HSE06 predicts that the bismuth iron aluminum oxide Bi2FeAlO6 (P4/mmm, #123) has a largest spin moment on one atom of 4.235 μB. r2SCAN gives the magnesium zinc mercury telluride MgZn2HgTe4 (I-4, #82) a volume of 31 Å³ per atom. MACE-MPA-0 (machine-learned potential) predicts that CsIBr (C2/m, #12) (C2/m atomic arrangement with 100% mixed pairs) has a shear modulus (Hill average) of 2.90 GPa, a Young's modulus (Hill average) of 7.61 GPa, a highest zone-centre vibration of the computed cell of 196.4 cm⁻¹, an energy relative to the Cm order with 100% unlike pairs of -10.22 meV/atom, a Poisson's ratio (Hill average) of 0.311 and a longitudinal speed of sound in a polycrystal of 1.756 km/s. HSE06 predicts that Ag4In3Sn3 intermetallic (P2/c, #13) (same cell size and shape as Ni4In3Sn3) has a density of states within about 0.4 eV of the Fermi level of 0.248 states/eV per atom. PBEsol gives WTi2O6 (C2) a volume of 21 Å³ per atom. MACE-MPA-0 (machine-learned potential) gives the molybdenum palladium nickel germanide MoPdNi2Ge2 (P4mm, #99) an elastic constant C44 of 62.27 GPa and a Poisson's ratio (Hill average) of 0.389. r2SCAN predicts that the francium silver chloride Fr2AgCl6 (Fm-3m, #225) has a volume of 31 Å³ per atom. r2SCAN+D3(BJ) gives Ti2Ta2Se7Te (Pm) a lattice constant a of 6.128 Å, a lattice constant b of 3.527 Å, a lattice constant c of 12.58 Å, a density of 6.951 g/cm³, a mean distance to the nearest neighbour of 2.580 Å and a β of the conventional cell of 90.07 °. rVV10 gives C26H20N2O4Se4 (C2/c) a density of 1.983 g/cm³, a mean distance to the nearest neighbour of 1.234 Å, a lattice constant a of 7.266 Å, a lattice constant b of 7.815 Å, a lattice constant c of 43.66 Å and a β of the conventional cell of 90.13 °. PBEsol gives Pb2Te2Se (Cmcm, #63) a formation energy of -0.2 eV per atom. In the lab, C14H8S2 (P21/c) shows an optical gap of 3.25 eV (powder, absorption edge in diffuse reflectance). B3PW91 gives C14H8S2 (P21/c) a theoretical smallest direct gap of 3.941 eV. Experimentally, unstrained NaCl (Fm-3m) has a volume of 22.19 Å³/atom (diffraction). PBEsol predicts that the sodium chloride NaCl (R3m, #160) (ε_biax = -3% in the (11-20) plane) has a volume of 29 Å³ per atom. LDA+SOC gives the rubidium palladium hydride Rb2PdH6 (Fm-3m, #225) (ε_biax = -0.5% in the (001) plane) (remark: doubtful) an electron effective mass of 0.68 electron masses. SCAN predicts that the scandium bismuth oxide ScBiO2 (R-3m, #166) has a density of states within about 0.2 eV of the Fermi level of 0.112 states/eV per atom. GLLB-SC gives an ultrathin sheet of cadmium chloride CdCl2 an electron effective mass of 0.55 electron masses. PET-MAD-S 1.6 (machine-learned potential) predicts that ScZr2Rh4Zn intermetallic (R-3m, #166) has a lowest optical phonon at the zone centre (negative if imaginary) of 71.59 cm⁻¹.